the (010) Zr2NbCN2 surface [#44] (6.8 Å film) was studied in DFT-PBEsol, where its vacuum work function equals 2.9 eV.
Within revPBE, a (11-20)-oriented slab of AgCd (about 8 Å thick, with Zn for the outermost Ag) is found to have a vacuum work function of 3.5 eV.
Within DFT-PBEsol, a (110)-oriented slab of TiFe (about 12 Å thick, with Ru for the outermost Fe) is found to have a vacuum work function of 4.8 eV.
Within optB88-vdW, a nanosheet of TaMoSe4 [#59] (2 layers) is found to have a vacuum work function of 5.6 eV.
the (100) TiIrO4 surface [#65] (9.6 Å film) was studied in DFT-PBE, where its vacuum work function equals 5.8 eV.
Within DFT-r2SCAN, the (110) alpha-lanthanum dicarbide surface (11.0 Å film) is found to have a vacuum work function of 2.2 eV.
The (010) surface of Si2GeSn [Cm] (7.7 Å film) was studied in revPBE, where its vacuum work function equals 4.3 eV.
Within DFT-r2SCAN, the (100) surface of Sc2Ni2Sn [P4/mbm] (7.0 Å film) is found to have a vacuum work function of 3.4 eV.
Within DFT-PBE, the (010) W5Mo surface [#65] (6.8 Å film) is found to have a vacuum work function of 4.8 eV.
Within DFT-PBE, the (110) NaPb surface [#123] (9.5 Å film) is found to have a vacuum work function of 3.3 eV.
A (100)-oriented slab of BaIn4 (about 7 Å thick, with Al for the outermost In) was studied in DFT-PBE, where its vacuum work function equals 3.8 eV.
the (100) D022 CrNi3 surface (6.9 Å film) was studied in DFT-PBEsol (remark: not the ground state), where its vacuum work function equals 4.8 eV.
Within DFT (LDA), the (0001) surface of C40 VSi2 [P6422] (12.6 Å film) (remark: doubtful) is found to have a vacuum work function of 4.4 eV. In experiments on VSi2 (P6422), the work function is 4.63 eV (photoemission in ultrahigh vacuum).
The (111) surface of fluorite-type CoSi2 [Fm-3m] (18.4 Å film) was studied in r2SCAN+rVV10, where its vacuum work function equals 5.3 eV. In experiments on CoSi2 (Fm-3m), the work function is 4.62 eV (polycrystal).
The (110) surface of TiReFeCo [P4mm] (8.3 Å film) was studied in DFT-PBEsol (remark: doubtful), where its vacuum work function equals 4.6 eV.
A nanosheet of ZrSnS2Se2 was studied in DFT-r2SCAN, where its vacuum work function equals 6.2 eV.
Within DFT-r2SCAN, the (11-20) surface of AlCu [P-6m2] (8.3 Å film) is found to have a vacuum work function of 4.2 eV.
Within optB88-vdW, the (100) surface of Pt2GeSi [Pmn21] (3.7 Å film) is found to have a vacuum work function of 5.1 eV.
the (110) titanium nitride surface (4.5 Å film) was studied in DFT-PBE, where its vacuum work function equals 3.2 eV. When TiN (Fm-3m) is measured, the work function is 4.7 eV.
Within RPBE, a (001)-oriented slab of iron (about 7 Å thick, with Co for the outermost Fe) is found to have a vacuum work function of 3.9 eV.
A nanosheet of 2H-vanadium disulfide (4 layers) was studied in PBE+D3(BJ), where its vacuum work function equals 6.0 eV.
Within DFT-PBEsol, the (100) calcium diazenide surface [#139] (8.9 Å film) is found to have a vacuum work function of 2.6 eV.
Within DFT-PBEsol, a (101)-oriented slab of NiFe (about 10 Å thick ({111} on the underlying cubic axes), with Ru for the outermost Fe) is found to have a vacuum work function of 5.3 eV.
Within DFT-PBE, a (100)-oriented slab of LiAl3 (about 10 Å thick, with Mg for the outermost Al) is found to have a vacuum work function of 3.8 eV.
the (001) rock-salt scandium nitride surface (13.5 Å film) was studied in DFT-PBEsol, where its vacuum work function equals 3.6 eV.
the (100) HfNi2Si2 surface [#139] (7.5 Å film) was studied in DFT-PBE, where its vacuum work function equals 4.7 eV.
Within DFT-PBE, the (11-20) surface of Si2CGe [R3m] (5.3 Å film) is found to have a vacuum work function of 5.0 eV.
Within PBE+D3(BJ), a nanosheet of FeTaSe4 [#8] (2 layers) (remark: doubtful) is found to have a vacuum work function of 4.7 eV.
the (11-20) sodium chromium disulfide surface [#164] (3.5 Å film) was studied in DFT-PBEsol, where its vacuum work function equals 4.7 eV.
the (100) Ga3PAsSb surface [#44] (6.0 Å film) was studied in DFT-r2SCAN, where its vacuum work function equals 4.7 eV.
the (010) PtPdGe2 surface [#26] (6.1 Å film) was studied in BLYP, where its vacuum work function equals 4.4 eV.
A (010)-oriented slab of Ca2AgSi (about 8 Å thick (on the ordered crystal's own axes), with Cd for the outermost Ag) was studied in DFT-PBE, where its vacuum work function equals 2.9 eV.